{"compound": "w-boron nitride", "method": "PET-OMat-S+D3(BJ) (machine-learned potential)", "E_f [eV atom⁻¹]": -1.3, "measured": "formation enthalpy = -263.2 kJ/mol (powder, 298.15 K, fluorine bomb calorimetry)"}
{"compound": "CsCl-type CuZr", "system": "+1.5% equibiaxial strain in (111)", "method": "EAM (force field)", "strain energy per atom [meV atom⁻¹]": 5.491, "⟨σ_∥⟩ (tension positive) [GPa]": 3.395}
{"compound": "alpha-stannous oxide", "system": "under biaxial strain of +3.6% in the (001) plane, other dimensions fixed", "method": "PBE+D3(BJ)", "avg. NN distance r_NN [Å]": 2.281, "min. Sn–1NN distance [Å]": 2.281, "longest Sn bond length in the first coordination shell [Å]": 2.281}
{"compound": "demicheleite-(Br) (bismuth sulfide bromide)", "system": "+3% equibiaxial strain in (100)", "method": "GLLB-SC", "harmonic mean of the directional hole effective masses [m_0]": 0.995}
{"compound": "face-centered cubic cobalt metal", "method": "r2SCAN+rVV10", "electronic DOS in a window of about ±0.2 eV centered on the Fermi energy [states/eV per atom]": 0.647, "average Fermi velocity [10⁵ m/s]": 5.395, "spin polarization around the Fermi energy [%]": -61.15, "largest local spin magnetic moment μ_spin [μ_B]": 1.869, "measured": "Co (cubic close-packed (fcc), nanocrystalline, Fm-3m): ordered moment = 1.8 μB (film, 21.6 nm, for Co, 300 K, SQUID magnetometry)"}
{"compound": "Hf3Nb2C5", "space_group": "R-3m, No. 166", "method": "MACE-MPA-0 (machine-learned potential)", "E_f [eV atom⁻¹]": -0.8}
{"compound": "manganese(II) telluride", "space_group": "P63/mmc, No. 194", "system": "at a pressure of 4 GPa", "method": "DFT (LDA)", "magnetic moment [μB per atom]": 0.0}
{"compound": "stannic bromide", "space_group": "P21/c, No. 14", "system": "at a pressure of 4 GPa", "method": "rev-vdW-DF2", "calculated bandgap [eV]": 1.8}
{"compound": "MnFe3Ni4", "space_group": "P2/m", "system": "+1.5% biaxial strain in the (001) plane, other dimensions held", "method": "AM05", "electronic DOS in a window of about ±0.2 eV centered on the Fermi energy [states/eV per atom]": 0.949, "spin polarization around the Fermi energy [%]": 2.07, "largest local spin magnetic moment μ_spin [μ_B]": 2.520}
{"compound": "HfSTe", "system": "2D form, under an in-plane biaxial strain of -0.5%", "method": "hybrid DFT (HSE06)", "remark": "doubtful", "electron affinity (EA) [eV]": 4.6}
{"compound": "Zn2PBr", "space_group": "R3m, No. 160", "method": "r2SCAN+rVV10", "calculated bandgap [eV]": 0.3}
{"compound": "ZrTiO4", "space_group": "Cmmm", "system": "+2% uniaxial strain along [100]", "method": "DFT-PBEsol", "calculated bandgap [eV]": 2.1, "measured": "unstrained ZrTiO4 (alloy, Pbcn): band gap = 3.65 eV (diffuse reflectance at room temperature)"}
{"compound": "KScTi2O6", "space_group": "Amm2, No. 38", "method": "DFT-PBE", "average electron effective mass [m_0]": 4.96}
{"compound": "Y3TaO7", "space_group": "C2221", "system": "+1% uniaxial strain along [010]", "method": "optB88-vdW", "harmonic mean of the directional hole effective masses [m_0]": 1.848}
{"compound": "MgCu3O4", "space_group": "P-43m, No. 215", "system": "at a pressure of 16 GPa", "method": "DFT (LDA)", "electronic DOS in a window of about ±0.2 eV centered on the Fermi energy [states/eV per atom]": 0.964, "largest local spin magnetic moment μ_spin [μ_B]": 0.000}
{"compound": "BaSrIrO4", "space_group": "I4mm, No. 107", "system": "shear strain of +3% between the [110] and [001] directions", "method": "PW91", "electronic DOS in a window of about ±0.2 eV centered on the Fermi energy [states/eV per atom]": 0.532}
{"compound": "GaInBN3", "space_group": "P3m1, No. 156", "method": "PET-OMAD-S (machine-learned potential)", "average volume per atom [A^3/atom]": 11}
{"compound": "Ti2MnOs", "space_group": "Fm-3m, No. 225", "system": "at a pressure of 3 GPa", "method": "SevenNet-0 (machine-learned potential)", "average volume per atom [A^3/atom]": 14}
{"compound": "antiperovskite Mn3InC", "space_group": "Pm-3m", "method": "DFT-PBE", "average volume per atom [A^3/atom]": 12}
{"compound": "TaW3S7Se", "space_group": "P3m1, No. 156", "system": "+3% equibiaxial strain in (0001)", "method": "PBE+D3(BJ)", "electronic DOS in a window of about ±0.4 eV centered on the Fermi energy [states/eV per atom]": 0.181, "strain energy per atom [meV atom⁻¹]": 26.61, "⟨σ_∥⟩ (tension positive) [GPa]": 7.609}
{"compound": "ScAlN2", "space_group": "P3m1", "method": "DFT-PBEsol", "density [g/cc]": 3.395, "avg. NN distance r_NN [Å]": 1.939, "a-axis lattice constant [Å]": 3.326, "lattice parameter c [Å]": 5.103, "mean distance d_avg of the 4 nearest atoms from the Sc site [Å]": 2.045}
{"compound": "ferric oxychloride", "space_group": "P2/c, No. 13", "system": "under uniaxial strain of -0.5% in the [100] direction", "method": "HSE03", "calculated bandgap [eV]": 2.7, "measured": "unstrained FeOCl (Pmmn): band gap = 1.9 eV"}
{"compound": "Mg4SSe2Te", "space_group": "P3m1, No. 156", "method": "AM05", "harmonic mean of the directional hole effective masses [m_0]": 0.516}
{"compound": "TiSiC2", "space_group": "P3m1", "system": "on the lattice of HfSiC2", "method": "DFT-PBEsol", "avg. NN distance r_NN [Å]": 2.000, "mean distance d_avg of the 4 nearest atoms from the Ti site [Å]": 2.076}
{"compound": "HfO2", "space_group": "Pca21", "method": "DFT (LDA)", "remark": "doubtful: it includes the strain energy of another functional's geometry", "E − E(P21/c) [meV atom⁻¹]": 16.72}
{"compound": "AgAl", "space_group": "R-3m, No. 166", "system": "under uniaxial strain of +0.8% in the [0001] direction", "method": "PW91", "electronic DOS in a window of about ±0.2 eV centered on the Fermi energy [states/eV per atom]": 0.335, "average Fermi velocity [10⁵ m/s]": 10.25}
{"compound": "Ti2SiGeN4O2", "space_group": "P1", "system": "+0.5% biaxial strain in the (001) plane", "method": "MACE-MPA-0 (machine-learned potential)", "strain energy per atom [meV atom⁻¹]": 0.270, "⟨σ_∥⟩ (tension positive) [GPa]": 0.586}
{"compound": "AlBN2", "space_group": "P3m1, No. 156", "method": "DFT (r2SCAN)", "harmonic mean of the directional hole effective masses [m_0]": 0.811}
{"compound": "Cd4SSeTe2", "space_group": "P3m1", "system": "P3m1 order with 40% unlike pairs", "method": "DFT-PBE", "average volume per atom [A^3/atom]": 32}
{"compound": "Sn2Ge2Se5S3", "system": "2D form", "method": "GLLB-SC", "average electron effective mass [m_0]": 0.38}
{"compound": "LaLuAl2O6", "space_group": "Pmma", "system": "-3.6% biaxial strain in the (010) plane", "method": "DFT-PBE", "remark": "doubtful", "harmonic mean of the directional hole effective masses [m_0]": 1.287, "strain energy per atom [meV atom⁻¹]": 40.07}
{"compound": "BaSrZr2O6", "space_group": "P4/mmm", "method": "SCAN", "remark": "doubtful: it includes the strain energy of another functional's geometry", "E_f [eV atom⁻¹]": -3.7}